ordered Hf0.8Zr0.2C (No. 139), (001) in-plane biaxial strain of -0.75%; GGA-PBE; out-of-plane strain normal to (001): 0.310 %
MoRe3S4Te4 (No. 160); GGA-PBE (remark: doubtful); density of states within about 0.4 eV of the Fermi energy: 0.254 states/eV per atom
ZrTaNbVC4 (No. 160); GGA-PBEsol; ΔEf: -0.66 eV per atom
Sc2AlN3 (No. 164); LAK; theoretical minimum direct band gap: 2.509 eV
Bi2Te3 (No. 166), (0001) in-plane biaxial strain of +2%; PBE+D3 (remark: doubtful: the gap is so narrow that the bands may be crossed or inverted); theoretical minimum direct band gap: 0.143 eV [observed: unstrained Bi2Te3 (R-3m): smallest direct gap = 0.18 eV]
InGa2Sb3 (No. 156); PET-OMAD-S+D3(BJ) (machine-learned potential); G_VRH: 22.92 GPa; Hill-averaged Young's modulus: 59.63 GPa; elastic stiffness constant C11: 84.41 GPa; elastic stiffness constant C12: 33.97 GPa; elastic stiffness constant C13: 28.98 GPa; elastic stiffness constant C33: 96.24 GPa
ordered YGa0.5Al0.5N2 (No. 156), at a pressure of 3 GPa; GW (G0W0@PBE); theoretical minimum direct band gap: 2.461 eV
Fe3GaC (Pm-3m), no spin; GGA-PBE (remark: doubtful); density of states within about 0.4 eV of the Fermi energy: 1.203 states/eV per atom
ordered PtGe0.5Si0.5 (No. 14); r2SCAN meta-GGA; average volume per atom: 15.8 Å3/atom
InAlO3, 2D slab, with the lattice vectors of GaAlO3; GGA-PBEsol (remark: without LO-TO splitting); highest optical phonon frequency at Γ: 675 cm-1
GaN, 2D slab; GFN1-xTB (tight binding) (remark: without LO-TO splitting); highest optical phonon frequency at Γ: 542 cm-1
ordered Mg0.25Hg0.25Zn0.5O (No. 156), shear strain of +2.25% between the [0001] and [1-100] directions; GGA-PBE; mean NN distance: 2.017 Å; shortest Zn–X distance (X in the first shell): 1.964 Å; longest Zn bond length in the first coordination shell: 2.039 Å
CSi9 (No. 160); GGA-PBE; ΔEf: 0.19 eV per atom
cubic GeSe; GGA-PBE; bulk modulus K: 58 GPa [observed: GeSe (Pnma): bulk modulus = 37.9 GPa]
NbBr4 (No. 12), (100) in-plane biaxial strain of +3%; DFT-LDA; average volume per atom: 26.8 Å3/atom [observed: unstrained NbBr4 (C2/m): volume = 28.93 Å³/atom (298 K, diffraction)]
W5Co2MnNi2 (No. 123); GGA-PBE; density of states within about 0.2 eV of the Fermi energy: 1.155 states/eV per atom
Cs2PbSnI6 (No. 26); GGA-PBE; me*: 0.50 m₀
Co3Pd (No. 187); r2SCAN meta-GGA; total magnetic moment per atom: 1.45 Bohr magnetons per atom
InGaS2 (P-6m2); r²SCAN+D3(BJ); me*: 0.19 m₀
Mo4S3Se4Te (P3m1); r²SCAN+D3(BJ); ΔEf: -0.78 eV per atom
SnF2 (No. 225); DFT-LDA; static relative permittivity: 204.3
Zn4S3Te (P3m1); MACE-MPA-0 (machine-learned potential); G_VRH: 23.65 GPa; Hill-averaged Young's modulus: 62.27 GPa; elastic stiffness constant C11: 87.01 GPa; elastic stiffness constant C12: 41.73 GPa; elastic stiffness constant C13: 34.38 GPa; elastic stiffness constant C33: 116.4 GPa
TiSiO4 (No. 113); GGA-PBE; theoretical band gap Eg: 1.58 eV
PbCdGeTe4 (No. 82); GLLB-SC; me*: 0.48 m₀
MoSeTe, sheet; MACE-MPA-0 (machine-learned potential) (remark: without LO-TO splitting); highest optical phonon frequency at Γ: 304 cm-1
Bi2Mn2Al2O9 (Pbam); r2SCAN meta-GGA; total magnetic moment per atom: 0.00 Bohr magnetons per atom
ordered Hf0.75Ti0.25S2, 2D slab, ε_biax = +1% in plane; GGA-PBEsol; lowest zone-center optical phonon frequency (negative if imaginary): -58.13 cm-1
ZrVSi2 (No. 47), with the lattice vectors of ZrHfSi2; vdW-DF-cx; density of states within about 0.2 eV of the Fermi energy: 0.816 states/eV per atom; ⟨vF⟩: 3.527 10⁵ m/s
Mg3Pd3As4 (No. 215); GGA-PBEsol; cell length a: 5.930 Å; density ρ: 5.510 g/cm3; mean NN distance: 2.545 Å; shortest Mg–X distance (X in the first shell): 2.768 Å; longest Mg bond length in the first coordination shell: 2.965 Å
ZrTe2 (No. 164), under biaxial strain of +1.5% in the (0001) plane, other dimensions fixed; PBE+D3(BJ); lowest zone-center optical phonon frequency (negative if imaginary): 100.0 cm-1
Na2Zn2CSe (P4mm), +1.5% uniaxial strain along [110]; GGA-PBEsol; strain energy: 0.945 meV per atom; stress along the uniaxial loading direction (positive for tension): 1.190 GPa
LaTaO4 (No. 15), with the lattice vectors of YTaO4; HSE06+D3(BJ); theoretical minimum direct band gap: 5.820 eV